{"formula": "tetragonal La₃FeAl₂O₉", "sg": "P4/mmm", "xc": "LDA", "remark": "doubtful", "maximum local spin moment [μB]": 2.879}
{"formula": "Ti3ZrN4", "sg": "C2/m", "xc": "r2SCAN", "⟨d⟩ from the Ti site to its 6 NNs [angstrom]": 2.152}
{"formula": "Cd4AlVO8", "sg": "P2/m", "case": "on the lattice of Zn4AlVO8", "xc": "PBE", "average nearest-neighbor distance [angstrom]": 1.887, "avg. 1NN shell distance (Cd site) [angstrom]": 2.156}
{"formula": "WAl5", "sg": "P6322", "case": "+1.6% uniaxial strain along [0001], other dimensions held", "xc": "LDA", "calculated electronic band gap [eV]": 0.00}
{"formula": "beta-Ti₃Au", "sg": "Pm3̄n", "case": "(001) plane strained biaxially by +0.8%", "xc": "PET-MAD-S 1.6 (machine-learned potential)", "V/N [Å3/atom]": 16.8, "measured": "unstrained Ti3Au (Pm-3n): volume 16.54 Å³/atom (diffraction)"}
{"formula": "tetragonal Rb₂CsScF₆", "sg": "I4/m", "xc": "LDA", "min. optical phonon freq. at Γ (imag. as negative) [cm-1]": -62.01}
{"formula": "tetragonal LaPbAlTiO₆", "sg": "P4₂/mmc", "case": "(001) plane strained biaxially by -1%", "xc": "HSE06", "calculated minimum direct energy gap [eV]": 3.550}
{"formula": "PdRh2O4", "sg": "Fd-3m", "xc": "MACE-MPA-0 (machine-learned potential)", "V/N [Å3/atom]": 12.1}
{"formula": "HfGeSi2O8", "sg": "Pmmm", "case": "at 5 GPa", "xc": "PBEsol", "V/N [Å3/atom]": 9.4}
{"formula": "tetragonal Sb₂POBr", "sg": "P4/nmm", "xc": "PBEsol", "crystal density [g/cm^3]": 5.661, "average nearest-neighbor distance [angstrom]": 2.567, "cell length a [angstrom]": 3.895, "unit-cell parameter c [angstrom]": 14.33, "⟨d⟩ from the Br site to its 9 NNs [angstrom]": 3.241}
{"formula": "cubic MgHgBi", "sg": "F4̄3m", "xc": "SevenNet-0 (machine-learned potential)", "min. optical phonon freq. at Γ (imag. as negative) [cm-1]": 74.20}
{"formula": "HfTi3O8", "sg": "P2", "case": "+1.5% biaxial strain in the (001) plane", "xc": "GFN1-xTB (tight binding)", "V/N [Å3/atom]": 9.9}
{"formula": "gamma-InSe", "xc": "PBE+D3(BJ)", "V/N [Å3/atom]": 29.3}
{"formula": "HfTi3Si4", "sg": "Pmmm", "xc": "PET-MAD-S 1.6 (machine-learned potential)", "V/N [Å3/atom]": 15.2}
{"formula": "tetragonal Cd₆ZnS₇", "sg": "I4̄m2", "case": "(110) in-plane biaxial strain of -3%, no out-of-plane cell relaxation", "xc": "PET-OMat-S+D3(BJ) (machine-learned potential)", "strain energy per atom [meV per atom]": 19.00, "average in-plane normal stress (+ tensile, − compressive) [GPa]": -4.458}
{"formula": "hexagonal ordered In₀.₅Ga₀.₅O", "sg": "P6̄m2", "xc": "PBE+D3(BJ)", "formation energy per atom [eV/atom]": -1.26}